Within Stillinger-Weber (force field), Cd5S2SeTe2 (Cm, #8) is found to have a mean atomic volume of 29 Å³/atom.

CoRuAg3Cu3 (P2/m, #10) was studied in PBEsol, where its mean atomic volume equals 14 Å³/atom.

Mo2Rh2Pt5 (C2/m, #12) was studied in r2SCAN, where its mean atomic volume equals 15 Å³/atom.

TaW2 (P63/mmc, #194) was studied in HISS, where its mean atomic volume equals 17 Å³/atom.

Pt4Cd3Al (Fmmm, #69) was studied in PBEsol, where its mean atomic volume equals 16 Å³/atom.

Ba3Mg2In7 (R-3m) was studied in PBEsol, where its mean atomic volume equals 28 Å³/atom.

Within PBEsol, LaPdNiSb2 (P4/nmm, #129) is found to have a mean atomic volume of 21 Å³/atom.

Within HISS, Pt8AgAu (P2/m, #10) is found to have a mean atomic volume of 15 Å³/atom.

zinc(II) oxide (R3m, #160) was studied in Tersoff (force field), where its mean atomic volume equals 12 Å³/atom. In experiments on ZnO (P63mc), the volume is 11.90 Å³/atom (298 K, diffraction).

Hf2N2Se (Immm, #71) was studied in PET-MAD-S 1.6 (machine-learned potential), where its mean atomic volume equals 18 Å³/atom.

VMo4 (C2/m, #12) was studied in r²SCAN+SOC, where its mean atomic volume equals 15 Å³/atom.

Within r²SCAN+D3(BJ), Zr2TiPtS8 (P2/m, #10) is found to have a mean atomic volume of 21 Å³/atom.

Within PET-OMat-S (machine-learned potential), Fe8Ni (I4/mmm, #139) is found to have a mean atomic volume of 12 Å³/atom.

Y3CuAl3Si2 (P-62m, #189) was studied in r²SCAN+SOC, where its mean atomic volume equals 19 Å³/atom.

Sc3AsS2 (C2/m, #12) was studied in HSE06, where its mean atomic volume equals 18 Å³/atom.

Within PBEsol, Sc6WSb2 (P-62m, #189) is found to have a mean atomic volume of 22 Å³/atom.

Cu2SnS3 (Cmc21) was studied in PBEsol, where its mean atomic volume equals 20 Å³/atom. When Cu2SnS3 (Cc) is measured, the volume is 20.06 Å³/atom (293 K, diffraction).

Within PBEsol, Nb2FeGa3 (P63/mmc, #194) is found to have a mean atomic volume of 14 Å³/atom.

HgZn4S2Te3 (Cm, #8) was studied in r2SCAN, where its mean atomic volume equals 26 Å³/atom.

Within PBEsol, LaY3Si4 (Amm2, #38) is found to have a mean atomic volume of 22 Å³/atom.

zinc-blende cadmium(II) selenide (F-43m, #216) was studied in SevenNet-0 (machine-learned potential), where its mean atomic volume equals 30 Å³/atom. Experimentally, CdSe (P63mc) has a volume of 28.05 Å³/atom (diffraction).

CdHgZn3S5 (Pm, #6) was studied in Stillinger-Weber (force field), where its mean atomic volume equals 22 Å³/atom.

V4SnC2Se (P-6m2, #187) was studied in PBEsol, where its mean atomic volume equals 12 Å³/atom.

TaV4Mo5 (P4/mmm, #123) was studied in r2SCAN, where its mean atomic volume equals 15 Å³/atom.

Within r2SCAN, powellite (calcium molybdenum oxide) is found to have a mean atomic volume of 13 Å³/atom. Experimentally, it has a volume of 12.99 Å³/atom (298 K, diffraction).

Sr4Pd2LiCuAs4 (Imm2, #44) was studied in r2SCAN, where its mean atomic volume equals 23 Å³/atom.

Within r2SCAN, Cd5HgS3Se3 (Cm, #8) is found to have a mean atomic volume of 27 Å³/atom.

Pd2Ni (I4/mmm, #139) was studied in r2SCAN, where its mean atomic volume equals 14 Å³/atom.

Hg4SSe3 (Amm2, #38) was studied in Stillinger-Weber (force field), where its mean atomic volume equals 27 Å³/atom.

Hf2TaRu (P4/mmm) was studied in PBEsol, where its mean atomic volume equals 18 Å³/atom.

HfCrFeAl (F-43m) was studied in MACE-MPA-0 (machine-learned potential), where its mean atomic volume equals 14 Å³/atom.

CdCuBi4S8 (C2/m, #12) was studied in MACE-MPA-0 (machine-learned potential), where its mean atomic volume equals 25 Å³/atom.